DFT results

With DFT-HSE06, we obtain for KMnVF$_6$ in P312 (-1% equibiaxial strain in (0001)) a volume of 16.2 Å³ per atom.
Calculations on Mg$_3$Hg$_2$Se$_5$ in I-4m2 (-0.75% equibiaxial strain in (001)) with DFT-r2SCAN yield a volume of 27.4 Å³ per atom.
With DFT-HSE06, we obtain for ZnSbSe$_2$I in C2/m a volume of 27.1 Å³ per atom.
With DFT (LDA), we obtain for Pt$_2$Ni$_3$Pb$_4$ in P3m1 a volume of 18.2 Å³ per atom.
With rVV10, we obtain for C4H10Cl2N10Zn in C2/c (at 4 GPa) a volume of 9.3 Å³ per atom. Experimentally, C4H10Cl2N10Zn (C2/c) at ambient pressure has a volume of 11.06 Å³/atom (120 K, diffraction).
Calculations on Co8Ru in I4/mmm with DFT-r2SCAN yield a volume of 11.3 Å³ per atom.
Calculations on V$_2$Pt$_2$Se$_5$Te$_3$ in P3m1 (NSP calculation) with rev-vdW-DF2 yield a volume of 22.5 Å³ per atom.
Calculations on Ga$_4$Al$_2$P$_3$As$_3$ in Pm (+2.4% [100] uniaxial strain) with PET-OMat-S (machine-learned potential) yield a volume of 22.5 Å³ per atom.